Calculations on rhombohedral HfSiGe$_{2}$ in R3m with DFT (PBEsol) (remark: doubtful) yield a density of states within about 0.2 eV of the Fermi level of 0.331 states/eV per atom.
With r2SCAN+D3(BJ)-ATM, we obtain for AlCl3 in C2/m, No. 12 a static dielectric constant of 5.4.
With CHGNet 0.3.0 (machine-learned potential), we obtain for cubic Sr$_{2}$AlVO$_{6}$ in Fm$\bar{3}$m (remark: without LO-TO splitting) a highest zone-center phonon of 646 cm-1.
With HSE06@PBE, we obtain for double perovskite Sr$_{2}$GaTaO$_{6}$ in Fm$\bar{3}$m ((110) biaxial strain, ε = +1%) a calculated smallest direct gap of 5.766 eV.
Calculations on trigonal ZrSn$_{3}$Se$_{8}$ in P$\bar{3}$m1 ((0001) biaxial strain, ε = -0.75%) with DFT (r2SCAN) yield a hole mass (harmonic mean over directions) of 0.548 m_e.
With PW91, we obtain for cubic MnFe$_{2}$Si in Fm$\bar{3}$m (remark: not the ground state) a magnetic moment of 0.75 μB/atom. In the lab, MnFe2Si (Fm-3m) shows a saturation moment per atom of 0.55 μB (polycrystal, 3 K, vibrating sample magnetometry).
Calculations on hexagonal La$_{2}$CuP$_{2}$Se in P$\bar{6}$m2 with MACE-MPA-0 (machine-learned potential) yield a lowest optical phonon at the zone centre (negative if imaginary) of 31.49 cm⁻¹.
With DFT (PBE), we obtain for fluorite-type CoSi$_{2}$ ((001) biaxial strain, ε = +1.5%) a density of states within about 0.2 eV of the Fermi level of 0.356 states/eV per atom, a mean Fermi velocity of 7.209 10⁵ m/s, an energy relative to the unstrained cell of 3.300 meV/atom and a mean in-plane stress, positive in tension of 2.872 GPa.
Calculations on orthorhombic Ba$_{2}$InCoO$_{5}$ in Imma with DFT (r2SCAN) yield a magnetic moment of 0.00 μB/atom.
Calculations on B1 PbS with DFT (LDA) (remark: without LO-TO splitting) yield a highest zone-center phonon of 32 cm-1. Measurements on it find a highest zone-centre phonon of 65 cm⁻¹ (at 300 K).
With DFT (PBEsol), we obtain for Mn2NiGaN in P4/mmm (+1.8% shear strain between [001] and [100]) a mean distance to the nearest neighbour of 2.022 Å, a shortest distance from N to its first shell of neighbours of 1.857 Å and a longest distance from N to its first shell of neighbours of 1.913 Å.
With DFT (PBEsol), we obtain for L10 CuNi in P4/mmm (+3% strain applied along the [100] axis) an energy relative to the unstrained cell of 5.084 meV/atom and a uniaxial stress, positive in tension of 4.350 GPa.
Calculations on monoclinic ZrWSb$_{2}$O$_{2}$ in Cm with DFT (PBE) yield a density of states within about 0.4 eV of the Fermi level of 0.489 states/eV per atom.
With DFT (r2SCAN), we obtain for hexagonal ordered Ta$_{0.5}$Nb$_{0.5}$Co$_{2}$ in P$\bar{6}$m2 (NM calculation) a density of states within about 0.4 eV of the Fermi level of 1.341 states/eV per atom.
With DFT (PBEsol), we obtain for hexagonal Ni$_{4}$In in P$\bar{6}$m2 a density of states within about 0.2 eV of the Fermi level of 1.496 states/eV per atom, a spin polarisation near the Fermi level of -65.13 % and a largest spin moment on one atom of 0.722 μB.
With CHGNet 0.3.0 (machine-learned potential), we obtain for cubic CsRbPtI$_{6}$ in F$\bar{4}$3m ((111) biaxial strain, ε = -0.8%) a volume of 42.9 Å³/atom.